formula  symmetry  method  result  measured
cubic Si3N4  -  rVV10  unit-cell edge length a 7.828 Å  a = 7.734 Å (γ (cubic spinel), synchrotron radiation)
zinc-blende ZnS  -  revTPSS  unit-cell edge length a 5.413 Å  a = 5.41 Å (quoted from Landolt-Börnstein)
delta-TiH2  Fm-3m  DFT (PBEsol)  unit-cell edge length a 4.375 Å  a = 4.454 Å (high-temperature form, above 37 C)
CaAlSiN3  Cc, no. 9  vdW-DF-cx  unit-cell edge length a 9.875 Å; length of lattice vector b 5.662 Å; length of lattice vector c 5.045 Å; unit-cell angle β 90.16 degrees  -
honeycomb Li2IrO3  -  DFT-LDA  unit-cell edge length a 4.909 Å; length of lattice vector b 8.826 Å; length of lattice vector c 5.014 Å; unit-cell angle β 108.82 degrees  a = 5.17, b = 8.937, c = 5.123 Å (powder XRD, on the paper's own axes)
CeRhIn5  P4/mmm, no. 123  BLYP  unit-cell edge length a 4.835 Å; length of lattice vector c 7.764 Å  a = 4.656, c = 7.542 Å (tetragonal)
zero-dimensional perovskite Cs4PbBr6  -  vdW-DF-cx  unit-cell edge length a 13.603 Å; length of lattice vector c 17.219 Å  a = 13.695, c = 17.303 Å (single crystal, single-crystal X-ray diffraction)
A15 Zr3Au  -  SCAN  unit-cell edge length a 5.482 Å  a = 5.482 Å (A15)